Calculated properties

When alphaII-VO(PO4) is calculated with r²SCAN+rVV10 (remark: without LO-TO splitting), the top optical phonon is 1166 cm⁻¹.
When SrRhGe3 in No. 107 is calculated with r2SCAN (remark: without LO-TO splitting), the top optical phonon is 236 cm⁻¹.
We ran r²SCAN+U on Mg14CoVO16 in No. 123 (remark: without LO-TO splitting) and found that its top optical phonon is 636 cm⁻¹.
When ZrP2O6F2 in No. 164 is calculated with r²SCAN+rVV10 (remark: without LO-TO splitting), the top optical phonon is 1153 cm⁻¹.
When Ca6Ni5O15 in No. 4 is calculated with r²SCAN+U (remark: without LO-TO splitting), the top optical phonon is 679 cm⁻¹.
We ran r²SCAN+rVV10 on AgIn4SbSe8 in No. 160 (remark: without LO-TO splitting) and found that its top optical phonon is 219 cm⁻¹.
We ran r²SCAN+rVV10 on Cd2ZnSe2S in Cmc21 (remark: without LO-TO splitting) and found that its top optical phonon is 309 cm⁻¹.
We ran r2SCAN on Na3NbO4 in C2/m (remark: without LO-TO splitting) and found that its top optical phonon is 774 cm⁻¹.
We ran r2SCAN on Ag3Mg2RuO6 in No. 12 (remark: has imaginary modes; without LO-TO splitting) and found that its top optical phonon is 609 cm⁻¹.
When PtSe2F in No. 2 is calculated with r²SCAN+rVV10 (remark: without LO-TO splitting), the top optical phonon is 475 cm⁻¹.
We ran r²SCAN+rVV10 on Ir(SO4)2 in C2/m (remark: has imaginary modes; without LO-TO splitting) and found that its top optical phonon is 1356 cm⁻¹.
We ran r2SCAN on ZnAl2SiO6 in No. 15 (remark: without LO-TO splitting) and found that its top optical phonon is 1145 cm⁻¹.
We ran r²SCAN+U on K2FeF5 in No. 62 (remark: without LO-TO splitting) and found that its top optical phonon is 569 cm⁻¹.
We ran r2SCAN on β-BaZrF6 (remark: has imaginary modes; without LO-TO splitting) and found that its top optical phonon is 555 cm⁻¹.
When Bi2Ge2Te5 in No. 160 is calculated with r²SCAN+rVV10 (remark: without LO-TO splitting), the top optical phonon is 183 cm⁻¹.
When inverse spinel NiFe2O4 in No. 74 is calculated with r²SCAN+U (remark: without LO-TO splitting), the top optical phonon is 701 cm⁻¹. In the lab, NiFe2O4 (spinel, Fd-3m) shows a highest zone-centre phonon of 700 cm⁻¹ (powder, Raman).
We ran r2SCAN on Ba3MgIrO6 in No. 167 (remark: without LO-TO splitting) and found that its top optical phonon is 624 cm⁻¹.
We ran r2SCAN on A15 Mo3Al in Pm-3n (remark: without LO-TO splitting) and found that its top optical phonon is 353 cm⁻¹.
We ran r²SCAN+rVV10 on monoclinic GeAs (remark: without LO-TO splitting) and found that its top optical phonon is 310 cm⁻¹. In experiments on it, the highest zone-centre phonon is 308 cm⁻¹ (single crystal, polarized Raman).
We ran r²SCAN+U on SrWF6 in R-3 (remark: has imaginary modes; without LO-TO splitting) and found that its top optical phonon is 624 cm⁻¹.
We ran PBEsol+U on Sr4TiRuO8 in No. 65 (remark: without LO-TO splitting) and found that its top optical phonon is 807 cm⁻¹.
We ran r²SCAN+rVV10 on AgTaO(SeO3)2 in Cmcm (remark: without LO-TO splitting) and found that its top optical phonon is 947 cm⁻¹.
When Na3Ba2B6O12F in No. 176 is calculated with r2SCAN (remark: without LO-TO splitting), the top optical phonon is 1565 cm⁻¹.
We ran r²SCAN+rVV10 on HgP2 in No. 160 (remark: without LO-TO splitting) and found that its top optical phonon is 539 cm⁻¹.